DFT results

## AgInC4N4 (P-43m), at 1.5 GPa
r2SCAN results
remark: without LO-TO splitting
highest zone-center phonon: 2298 cm⁻¹

## NaCuC2 (P4/mmm), -2% biaxial strain in the (110) plane
PBEsol results
remark: without LO-TO splitting
highest zone-center phonon: 2038 cm⁻¹

## wurtzite CdO (P63mc, #186)
LDA results
remark: without LO-TO splitting
highest zone-center phonon: 445 cm⁻¹
experiment: CdO (rocksalt, Fm-3m): highest zone-centre phonon = 262 cm⁻¹ (infrared measurements)

## Ga2Al3P3Bi2 (Imm2, #44)
PBEsol results
remark: without LO-TO splitting
highest zone-center phonon: 418 cm⁻¹

## BaMg2N2 (P-3m1)
BEEF-vdW results
remark: without LO-TO splitting
highest zone-center phonon: 461 cm⁻¹

## RbKCa2P2 (P4mm)
r2SCAN results
remark: without LO-TO splitting
highest zone-center phonon: 253 cm⁻¹

## MgIn2GeN4 (I-42m)
PET-OMAD-S (machine-learned potential) results
remark: without LO-TO splitting
highest zone-center phonon: 667 cm⁻¹

## stannite Cu2CdSnS4 (I-42m)
LDA results
remark: without LO-TO splitting
highest zone-center phonon: 343 cm⁻¹